Computed values

GGA-PBEsol gives ordered PbS₀.₂Se₀.₈ [R3m, rhombohedral] a calculated density of 6.439 g/cc, an average nearest-neighbor distance of 2.818 Å, an a of 4.154 Å, a unit-cell edge length c of 71.64 Å and a ⟨dNN⟩ (Pb site, 4-fold coordination) of 2.938 Å.
GGA-PBEsol predicts that CdSO₃ [P2₁/m, monoclinic] has a calculated density of 5.094 g/cc, an average nearest-neighbor distance of 1.689 Å, an a of 4.170 Å, a lattice constant b of 5.204 Å, a unit-cell edge length c of 6.039 Å and an angle β between the conventional lattice vectors a and c of 106.8 °.
GGA-PBEsol predicts that ordered Cd₀.₅Zn₀.₅S [P3m1, trigonal] has a calculated density of 4.588 g/cc, an average nearest-neighbor distance of 2.372 Å, an a of 3.935 Å, a unit-cell edge length c of 6.528 Å and a ⟨dNN⟩ (S site, 4-fold coordination) of 2.426 Å.
GGA-PBE predicts that CoPtCu [P3m1] (remark: not the ground state) has a calculated density of 13.35 g/cc, an average nearest-neighbor distance of 2.568 Å, an a of 2.675 Å, a unit-cell edge length c of 6.375 Å and a ⟨dNN⟩ (Pt site, 12-fold coordination) of 2.675 Å.
When MgSiP2 (I-42d) is measured, the density is 2.3 g/cm³ (chalcopyrite, 298 K, X-ray) and a = 5.72, c = 10.11 Å. GGA-PBE predicts that chalcopyrite MgSiP₂ has a calculated density of 2.244 g/cc, an average nearest-neighbor distance of 2.338 Å, an a of 5.746 Å, a unit-cell edge length c of 10.25 Å and a ⟨dNN⟩ (P site, 2-fold coordination) of 2.265 Å.
As measured, AlTaO4 (alumotantite, Pbcn) has a density of 7.47 g/cm³. GGA-PBEsol gives AlTaO₄ [P2/c, monoclinic] a calculated density of 7.477 g/cc, an average nearest-neighbor distance of 1.901 Å, an a of 4.529 Å, a lattice constant b of 5.457 Å, a unit-cell edge length c of 4.888 Å and an angle β between the conventional lattice vectors a and c of 91.40 °.
GGA-PBEsol gives BAl₃As₄ [Amm2, orthorhombic] a calculated density of 3.962 g/cc, an average nearest-neighbor distance of 2.276 Å, an a of 3.846 Å, a lattice constant b of 7.748 Å, a unit-cell edge length c of 11.01 Å and a ⟨dNN⟩ (B site, 4-fold coordination) of 2.205 Å.
GGA-PBEsol predicts that Nb₂RhGa [Pmmm, orthorhombic] has a calculated density of 9.605 g/cc, an average nearest-neighbor distance of 2.689 Å, an a of 2.813 Å, a lattice constant b of 4.068 Å, a unit-cell edge length c of 5.415 Å and a ⟨dNN⟩ (Nb site, 12-fold coordination) of 2.800 Å.